| crystal | space group | case | functional | theoretical smallest direct gap [eV] | experiment |
|---|---|---|---|---|---|
| Mg1 O2 Zn1 | R-3m | - | DFT (PBE) | 2.739 | Mg1 O2 Zn1 (alloy, P63mc): band gap 4.5 eV (film) |
| As1 I3 | R-3 | +1.6% uniaxial strain along [1-100], other dimensions held | r2SCAN+D3(BJ) | 2.406 | - |
| zinc-blende GaN | - | +2.25% uniaxial strain along [111], other dimensions held | DFT (PBE) | 1.344 | unstrained GaN (zincblende, F-43m): band gap 3.3 eV (0 K) |
| Ge1 O8 Si1 Zr2 | I-4 | -1.2% uniaxial strain along [110] | PW91 | 3.979 | - |
| Cd4 Mg1 Te5 | Imm2 | +1.2% biaxial strain in the (010) plane | DFT-LDA | 0.605 | - |
| Al1 Cu2 O4 Sc1 | P-1 | on the lattice of Cu2InAlO4 | DFT (PBE) | 1.835 | - |
| Al1 N4 Sc3 | C2/m | +6.75% shear strain between [100] and [010] | r2SCANh | 2.442 | - |
| O6 Sn1 Sr2 Zr1 | Pmm2 | - | DFT (PBEsol) | 2.964 | - |
| Ge3 N4 | P31c | - | HSE06@PBE | 3.762 | - |
| Cd1 O2 Zn1 | Pmc2_1 | - | RPBE | 0.179 | - |
| Ga1 In3 Se4 | P3m1 | - | PBE0@PBE | 1.626 | - |
| Mo1 Se1 Te1 | P-6m2 | - | DFT (PBE) | 0.655 | - |
| Cs2Se | P63/mmc | - | HSE06@PBE | 2.733 | - |
| Ge1 Hf1 O8 Si2 | Cmm2 | - | HSE06@PBE | 4.601 | - |
| Hf1 O4 Zr1 | P2_1 | -1.2% biaxial strain in the (001) plane | HSE06@PBE | 6.229 | - |
| F4 Te1 | P2_12_12_1 | +3% shear strain between [001] and [010] | PBEsol+D3(BJ) | 3.770 | - |